DFT results

Mo3Co (space group P4/mmm, #123) by GGA-PBE => average volume per atom 14.6 A^3/atom
Bi4SSeTe4 (space group C2/m, #12), at 4 GPa by GFN1-xTB (tight binding) => average volume per atom 26.5 A^3/atom
Mg2Ag3VO6 (space group Fddd, #70) by PBE+U => average volume per atom 11.7 A^3/atom
Cd2ZnS3 (space group Imm2, #44), at 6 GPa by r²SCAN+D4 => average volume per atom 21.3 A^3/atom
cubic CsSnI3 (space group Pm-3m), -2.4% biaxial strain in the (111) plane by GGA-PBEsol => average volume per atom 45.8 A^3/atom; vs expt.: unstrained CsSnI3 (Pnma): volume = 43.59 Å³/atom (300 K, diffraction)
Y2CdZrO6 (space group P2_1/c, #14), -3% uniaxial strain along [100] by GGA-PBE => average volume per atom 13.9 A^3/atom
PdNiGe2 (space group Pmn21), -1% uniaxial strain along [001] by r²SCAN => average volume per atom 14.8 A^3/atom
Ag2NbOsO6 (space group R-3) by MACE-MPA-0 (machine-learned potential) => average volume per atom 12.2 A^3/atom
NbMnCoGa (space group F-43m, #216) by GGA-PBEsol => average volume per atom 12.7 A^3/atom
NbPt2Se4Te2 (space group C2/m, #12) by GGA-PBEsol => average volume per atom 23.0 A^3/atom
HfWSi4 (space group Cmmm, #65) by GGA-PBEsol => average volume per atom 14.5 A^3/atom
MnRhCd2 (space group Fm-3m, #225), at 6 GPa by GGA-PBE => average volume per atom 16.3 A^3/atom